First-principles data

r2SCAN+U run on MnV2O6 [C2/c] finished: mean atomic volume = 14.0 A^3/atom; vs expt.: MnV2O6 (C2/m): volume 11.39 Å³/atom (diffraction)
r2SCAN+rVV10 run on PtIn10Se10 [#55] finished: mean atomic volume = 26.6 A^3/atom
r2SCAN+rVV10 run on C8H6N2O4 [#20] finished: mean atomic volume = 9.3 A^3/atom; vs expt.: volume 9.83 Å³/atom (294 K, diffraction)
r2SCAN run on Y2AgSe [#63] finished: mean atomic volume = 24.5 A^3/atom
r2SCAN+U run on BaSr2CrF8 [#2] finished: mean atomic volume = 16.5 A^3/atom
r2SCAN run on Hf2NbMo3 [#166] finished: mean atomic volume = 18.4 A^3/atom
r2SCAN run on Mg2WRh5B2 [#127] finished: mean atomic volume = 13.1 A^3/atom
r2SCAN+U run on GaCrGeO6 [#102] finished: mean atomic volume = 9.5 A^3/atom